We ran PET-MAD-S 1.6 (machine-learned potential) on copper antimony disulfide [Pnma] and found that its cell volume per atom is 21 Å3/atom. In the lab, it shows a volume of 20.69 Å³/atom (diffraction).